According to rVV10, a neutral I_Zn center in ISbZn (Cmcm, orthorhombic) (30 atoms/cell) has a theoretical maximum gap around the Fermi energy of 0.342 eV and a theoretical energy gap between occupied and unoccupied states of 0.000 eV. At the DFT-HSE06 level, VSb2Se4 (C2/m) shows a theoretical maximum gap around the Fermi energy of 1.210 eV, a theoretical energy gap between occupied and unoccupied states of 1.210 eV and a maximum spin magnetic moment on a single atom of 2.636 Bohr magnetons. According to HISS, a neutral Lu_i center in Lu2O4Zn (C2/m, monoclinic) (28 atoms/cell) has a theoretical maximum gap around the Fermi energy of 1.321 eV, a theoretical energy gap between occupied and unoccupied states of 1.321 eV, a net spin magnetization integrated over the cell of 1 Bohr magnetons and a maximum spin magnetic moment on a single atom of 0.056 Bohr magnetons. According to DFT (LDA), a neutral P vacancy in AsP3 (R3) (36-atom cell) (remark: doubtful) has a theoretical maximum gap around the Fermi energy of 0.372 eV. At the DD-RSH-CAM level, SbSe2 (C2/m, monoclinic) shows a theoretical maximum gap around the Fermi energy of 1.132 eV and a theoretical energy gap between occupied and unoccupied states of 1.132 eV. According to HLE17, strontium orthostannate (Sr2SnO4) (Cmce, orthorhombic) has a theoretical maximum gap around the Fermi energy of 3.410 eV and a theoretical energy gap between occupied and unoccupied states of 3.410 eV. In the lab, it shows an optical gap of 4.6 eV (roughly, at an unstated temperature, by optical absorption). At the DFT-HSE06 level, a neutral N vacancy (next to 6 Y) in Y2Sc2GaN5 (R-3m) (30-atom cell) shows a theoretical maximum gap around the Fermi energy of 0.936 eV and a theoretical energy gap between occupied and unoccupied states of 0.000 eV. According to DFT-HSE06, Mg3MnN3 (P3, trigonal) has a theoretical maximum gap around the Fermi energy of 1.826 eV, a theoretical energy gap between occupied and unoccupied states of 1.826 eV and a maximum spin magnetic moment on a single atom of 1.991 Bohr magnetons. According to DFT-HSE06, Al3NP2 (P6_3mc, hexagonal) has a theoretical maximum gap around the Fermi energy of 0.938 eV and a theoretical energy gap between occupied and unoccupied states of 0.938 eV. At the r²SCAN-L level, an I_Se center (6-fold site) in a sheet of Bi2Se2Te (on 1 of 14 sublattice sites) shows a theoretical maximum gap around the Fermi energy of 1.047 eV and a theoretical energy gap between occupied and unoccupied states of 0.000 eV. According to DD-RSH-CAM+SOC, a neutral Mg interstitial in BaMgGe (P213) (24-atom cell) has a theoretical maximum gap around the Fermi energy of 0.244 eV and a theoretical energy gap between occupied and unoccupied states of 0.000 eV. According to MS-B86bl, a neutral As_In center (site 1 of 3) in Al3AsIn3P5 (P1, triclinic) (24 atoms/cell) has a theoretical maximum gap around the Fermi energy of 0.276 eV and a theoretical energy gap between occupied and unoccupied states of 0.276 eV. At the DFT-PBEsol level, Al substituting for Se (3-fold site) in Bi2Se3O10 (C2/c) (1 in 6) shows a theoretical maximum gap around the Fermi energy of 3.078 eV and a theoretical energy gap between occupied and unoccupied states of 0.281 eV. According to N12, a Li_V center in shcherbinaite (vanadium pentoxide) (on 1 of 8 sublattice sites) has a theoretical maximum gap around the Fermi energy of 1.542 eV and a theoretical energy gap between occupied and unoccupied states of 1.542 eV. In the lab, undoped V2O5 (Pmmn) shows a band gap of 2.1 eV. According to DFT-HSE06, a Rh_Sr center (10-fold site) in palmierite-type strontium orthovanadate (on 1 of 6 sublattice sites) has a theoretical maximum gap around the Fermi energy of 2.603 eV, a theoretical energy gap between occupied and unoccupied states of 2.603 eV and a net spin magnetization integrated over the cell of 3 Bohr magnetons. In the lab, undoped Sr3V2O8 (R-3m) shows a band gap of 3.45 eV (powder, 295 K, UV-visible diffuse reflectance). At the DFT-HSE06 level, a P_Te center in AlBiCdTe (R3m, rhombohedral) (on 1 of 7 sublattice sites) shows a theoretical maximum gap around the Fermi energy of 0.557 eV and a theoretical energy gap between occupied and unoccupied states of 0.000 eV. According to TASK, ordered Mg0.625Zn0.375O (R-3m, rhombohedral) has a theoretical maximum gap around the Fermi energy of 3.554 eV and a theoretical energy gap between occupied and unoccupied states of 3.554 eV. At the r²SCAN+rVV10 level, a neutral Cl_Br center in Br4Cl2Cs2Ru (I4/mmm, tetragonal) (36 atoms/cell) shows a theoretical maximum gap around the Fermi energy of 0.558 eV and a theoretical energy gap between occupied and unoccupied states of 0.174 eV. At the DFT-HSE06 level, a Li_Zn center (site 1 of 3) in ordered Cd0.5Zn0.5Te (P1, triclinic) (on 1 of 6 sublattice sites) shows a theoretical maximum gap around the Fermi energy of 1.802 eV and a theoretical energy gap between occupied and unoccupied states of 0.000 eV. According to DFT-r2SCAN, ordered Ga0.625Al0.375P0.375As0.625 (P3m1, trigonal) has a theoretical maximum gap around the Fermi energy of 1.325 eV and a theoretical energy gap between occupied and unoccupied states of 1.325 eV. According to r²SCAN+rVV10, a neutral V_S center (next to 6 Sr) in ordered Ba0.25Sr0.75S (P4/mmm, tetragonal) (32 atoms/cell) has a theoretical maximum gap around the Fermi energy of 2.285 eV and a theoretical energy gap between occupied and unoccupied states of 0.105 eV. According to HSE06+D3(BJ), Ga2Mg2S5 (P-3m1, trigonal) has a theoretical maximum gap around the Fermi energy of 2.426 eV and a theoretical energy gap between occupied and unoccupied states of 2.426 eV. At the revM06 level, SiGe (P63mc) shows a theoretical maximum gap around the Fermi energy of 2.097 eV and a theoretical energy gap between occupied and unoccupied states of 2.097 eV. In the lab, Si0.5Ge0.5 (alloy, amorphous) shows an optical gap of 1.45 eV (film, hydrogenated a-Si,Ge:H, about 50 at.% Ge, glow discharge, Tauc plot). At the optB88-vdW level, an Y_Sc center in O12Sc6Te (R-3, rhombohedral) (on 1 of 12 sublattice sites) shows a theoretical maximum gap around the Fermi energy of 3.753 eV and a theoretical energy gap between occupied and unoccupied states of 3.753 eV.